How well do first-principles methods describe La5Al4Br4 (I4/mcm)?

Volume: calculated: r2SCAN+rVV10 26.57 Å³/atom | measured: 26.61 Å³/atom (diffraction)